First-principles data

Crystal & Space group & System & Theory & Mean atomic volume [Å³/atom] & lab value \\
\hline
beta-FeB & Pnma & +2.4% biaxial strain in the (100) plane & PBE & 8.1 & unstrained FeB (Pnma): volume 8.23 Å³/atom (300 K, diffraction) \\
Ge2Si & No. 74 & - & PBEsol & 21.8 & - \\
NaNbOH3 & No. 2 & - & PBE & 11.9 & - \\
SnGe4Te5 & Cm & -1.2% uniaxial strain along [100] & LDA & 26.8 & - \\